Calculated properties

Q: What does GGA-PBEsol give for La₂CrMoO₈ (C2) (uniaxial [001] strain of +2%)?
A: The magnetic moment is 0.17 μ_B/atom.

Q: What does GGA-PBEsol give for La₃YSb₄ (Cmmm)?
A: The V/N is 32.3 A^3/atom.

Task: estimate the r²SCAN result for KVCl₆ (F4̄3m).
Answer: lattice parameter along the a axis 9.694 Å, crystal density 2.208 g/cm³, mean nearest-neighbor separation 2.410 Å and mean Cl NN distance 2.264 Å

Q: What does GGA-PBEsol give for In₃Al₂P₃Sb₂ (R3m) (remark: without LO-TO splitting)?
A: The top zone-centre optical mode is 421 cm^-1.

Q: What does TM give for W (Im-3m) (+1% uniaxial strain along [111])?
A: The V/N is 15.9 A^3/atom.
Measurements on unstrained W (Im-3m) find a volume of 15.85 Å³/atom (298 K, diffraction).

Task: estimate the r2SCAN+D3(BJ)-ATM result for YTiWIr₂ (I4̄m2).
Answer: V/N 19.2 A^3/atom

Q: What does GGA-PBEsol give for InGeSn₄Te₆ (C2/m)?
A: The aggregate shear-wave velocity VS is 1.965 km/s and the ΘD (elastic) is 210.1 K.

Task: estimate the MACE-MPA-0 (machine-learned potential) result for Ru₄PtAl₅ (P4/mmm).
Answer: lowest ω_opt(Γ) (< 0 if imaginary) 66.51 cm^-1

Task: estimate the HSE result for Be₃MgSeTe₃ (R3m) (uniaxial [0001] strain of -0.8%).
Answer: theoretical direct gap Eg,dir 2.481 eV, elastic strain energy 0.549 meV atom⁻¹ and σ (uniaxial, tension positive) -0.938 GPa

Task: estimate the r²SCAN result for beta-cristobalite SiO₂ (I4̄2d).
Answer: elastic constant C44 24.56 GPa, largest normal-mode wavenumber at the simulation cell's Brillouin-zone center 1137 cm^-1, Poisson's ratio νH in the Hill approximation 0.034, longitudinal sound velocity vl (polycrystalline) 5.526 km/s, aggregate shear-wave velocity VS 3.838 km/s and ΘD (elastic) 503.6 K
Experimentally, SiO2 (alpha-quartz, P3121) has a Debye temperature of 572 K (single crystal, 298 K, from elastic constants). Experimentally, SiO2 (amorphous) has a longitudinal speed of sound of 5.968 km/s (293 K). Experimentally, SiO2 (amorphous, fused quartz) has a transverse speed of sound of 3.72 km/s (318 K, hypersonic, specimen A, Brillouin scattering). Experimentally, SiO2 (amorphous, vitreous) has a Poisson's ratio of 0.17 (298 K).

Task: estimate the HSE result for epsilon-FeSi-type NiSi (uniaxial [001] strain of +1.2%) (remark: without LO-TO splitting).
Answer: top zone-centre optical mode 386 cm^-1
When NiSi (Pnma) is measured, the highest zone-centre phonon is 398 cm⁻¹ (film, Raman scattering at room temperature).

Task: estimate the r²SCAN result for BaZnGa (Imm2).
Answer: e-ph coupling constant 0.583 and electron mean free path (EMFP) at 300 K 4.476 nm

Q: What does HSE give for NbMn (Pm3̄m)?
A: The B0 is 235 GPa.

Q: What does r2SCAN+SOC give for ordered CaGa₁.₅Al₀.₅ (Cm)?
A: The N(E) within ~0.2 eV of EF is 0.288 states/eV per atom.

Q: What does GGA-PBEsol give for Mg5STe4 (I-4m2)?
A: The directionally averaged hole effective mass (harmonic mean) is 0.457 m0, the modulus of rigidity (Hill average) is 12.11 GPa, the VRH Young's modulus is 32.95 GPa, the elastic constant C11 is 60.89 GPa and the elastic constant C12 is 26.05 GPa.

Task: estimate the r2SCAN+D3(BJ)-ATM result for Ba₂SrCl₆ (P6̄2m) (remark: without LO-TO splitting).
Answer: top zone-centre optical mode 233 cm^-1